Calculated properties

Formula & Symmetry & System & Method & Remark & top zone-centre optical mode [cm^-1] & measured \\
\hline
Cd2SeTe & R3m & +2% biaxial strain in the (0001) plane, other dimensions held & bond-order (force field) & without LO-TO splitting & 205 & - \\
ScIn2GaO6 & #146 & -3.6% biaxial strain in the (0001) plane, other dimensions held & PBE & without LO-TO splitting & 670 & - \\
ordered Sn0.5Ge1.5SiN4 & #5 & - & PET-MAD-S 1.6 (machine-learned potential) & without LO-TO splitting & 937 & - \\
Al2BN3 & - & sheet, +2% biaxial strain in its plane & PBE+D3 & without LO-TO splitting & 1029 & - \\
Sc3Y2N5 & #71 & - & MACE-MPA-0 (machine-learned potential) & without LO-TO splitting & 601 & - \\
Ag2NiSn & #6 & - & PW91 & without LO-TO splitting & 196 & - \\
Zr3GeO8 & #123 & - & LDA & without LO-TO splitting & 693 & - \\
ordered Na0.5Li0.5AlO2 & #12 & - & SevenNet-l3i5+D3(BJ) (machine-learned potential) & without LO-TO splitting & 687 & - \\
CaF2-type cobalt disilicide & - & -0.75% biaxial strain in the (110) plane & GFN1-xTB (tight binding) & without LO-TO splitting & 346 & - \\
ordered Cd0.5Zn0.5Te & #156 & - & PBE & without LO-TO splitting & 163 & - \\
CdI2-type hafnium(IV) selenide & - & -3% biaxial strain in the (0001) plane & PET-MAD-S 1.6+D3(BJ) (machine-learned potential) & without LO-TO splitting & 237 & - \\
ordered Mo0.5W0.5O3 & #123 & +1.5% biaxial strain in the (001) plane & LDA & without LO-TO splitting & 954 & - \\
LaOBiS2 & #129 & +1.5% uniaxial strain along [110] & r2SCAN+rVV10 & without LO-TO splitting & 500 & - \\
LaSe & Fm-3m & on the lattice of LaS & LDA & without LO-TO splitting & 230 & - \\
NaNS2 & Imm2 & - & MACE-MPA-0 (machine-learned potential) & doubtful: it relaxed to a cell whose proportions differ from the given one's by over 8%; without LO-TO splitting & 860 & - \\
cubic perovskite barium zirconium oxide & - & at 12 GPa & rigid-ion Morse (force field) & without LO-TO splitting & 932 & BaZrO3 (cubic perovskite, Pm-3m) at ambient pressure: highest zone-centre phonon = 516 cm⁻¹ (single crystal, infrared reflectivity with Kramers-Kronig analysis) \\